Calculations on monoclinic Ta2TiVC4 in P2/m with PET-OMAD-S (machine-learned potential) yield a volume of 10 Å³/atom.

Calculations on tetragonal manganese sulfide in I-4m2 (-0.75% biaxial strain in the (001) plane) with PET-OMat-S (machine-learned potential) yield a volume of 23 Å³/atom. Experiment gives unstrained MnS (F-43m) a volume of 21.95 Å³/atom (diffraction).

Calculations on cubic TiW in Pm-3m (+0.5% biaxial strain in the (001) plane) with EAM (force field) yield a volume of 17 Å³/atom.

Calculations on tetragonal Hg2ZnTe3 in I-4m2 with PBE yield a volume of 34 Å³/atom.

Calculations on monoclinic ordered Ga0.125Al0.875N in Cm (at 7.5 GPa) with CHGNet 0.3.0 (machine-learned potential) yield a volume of 10 Å³/atom.

With PET-OMat-S (machine-learned potential), we obtain for rhombohedral MgAl2ZrO6 in R32 (at 4.5 GPa) a volume of 9 Å³/atom.

Calculations on ilmenite-type manganese titanate with SevenNet-0 (machine-learned potential) yield a volume of 11 Å³/atom. In the lab, it shows a volume of 10.89 Å³/atom (diffraction).

Calculations on tetragonal KBaTi2O6 in P4/mmm (+1.6% biaxial strain in the (001) plane) with LDA yield a volume of 12 Å³/atom.

With PBEsol, we obtain for Al3GaSb2As2 in Cmm2 (+1.2% biaxial strain in the (001) plane) a volume of 26 Å³/atom.

Calculations on tetragonal BaSrZrSnO6 in P42/m with rigid-ion Morse (force field) (remark: doubtful) yield a volume of 14 Å³/atom.

With PET-OMat-S (machine-learned potential), we obtain for fluorite-type magnesium hydride a volume of 9 Å³/atom. Measurements on MgH2 (P42/mnm) find a volume of 10.27 Å³/atom (diffraction).

With WC, we obtain for hexagonal YGa2 in P6/mmm a volume of 20 Å³/atom. Experiment gives it a volume of 21.05 Å³/atom (diffraction).

Calculations on MgZnO2 in P3m1 with r2SCAN yield a volume of 12 Å³/atom.

With PBEsol, we obtain for orthorhombic In4GaSb3As2 in Imm2 a volume of 31 Å³/atom.

With MACE-MPA-0 (machine-learned potential), we obtain for orthorhombic KLaZr2O6 in Amm2 a volume of 15 Å³/atom.

With AM05, we obtain for rhombohedral TiMo in R-3m (at 3 GPa) a volume of 15 Å³/atom.

With GFN1-xTB (tight binding), we obtain for NbMo2ReS8 in Imm2 (remark: doubtful: it relaxed to a cell whose proportions differ from the given one's by over 8%) a volume of 17 Å³/atom.

With SevenNet-0 (machine-learned potential), we obtain for orthorhombic PTaO4 in Cmcm a volume of 11 Å³/atom.

With rev-vdW-DF2, we obtain for HfZrTi2Se8 in P3m1 (-1% biaxial strain in the (0001) plane) a volume of 23 Å³/atom.

Calculations on C15b MgCu4Sn (at 8 GPa) with PET-MAD-S 1.6 (machine-learned potential) yield a volume of 13 Å³/atom.

Calculations on orthorhombic MnFe2Co2 in Fmmm with PBE yield a volume of 11 Å³/atom.

With PBE, we obtain for monoclinic Ti3NbO8 in P2/m (+1.5% biaxial strain in the (100) plane) a volume of 11 Å³/atom.

With PBEsol, we obtain for monoclinic ordered Sn0.1Ge0.6Si0.3 in Cm (+1.2% uniaxial strain along [100]) a volume of 23 Å³/atom.

With r2SCAN, we obtain for CuInSn in I4mm (at 1 GPa) a volume of 20 Å³/atom.

With SCAN, we obtain for B2 AgMg in Pm-3m a volume of 18 Å³/atom. Experimentally, it has a volume of 18.00 Å³/atom (diffraction).

Calculations on trigonal ordered Hf1.5Ti1.5C2 in P3m1 (at 12 GPa) with WC yield a volume of 13 Å³/atom.

With SevenNet-0 (machine-learned potential), we obtain for monoclinic Cd2HfSiN4 in Pc a volume of 14 Å³/atom.

Calculations on monoclinic Li3Cu4NbO8 in C2/m with MACE-MPA-0 (machine-learned potential) yield a volume of 10 Å³/atom.

Calculations on rhombohedral In2Al3NAs4 in R3m with PBEsol yield a volume of 22 Å³/atom.

Calculations on rhombohedral Ru2CoNi in R-3m with PBEsol yield a volume of 12 Å³/atom.

With SevenNet-0 (machine-learned potential), we obtain for cubic thallium phosphide in Pm-3m a volume of 22 Å³/atom.

Calculations on MgCu2-type ZrZn2 with PBEsol yield a volume of 16 Å³/atom. When ZrZn2 (Fd-3m) is measured, the volume is 16.86 Å³/atom (diffraction).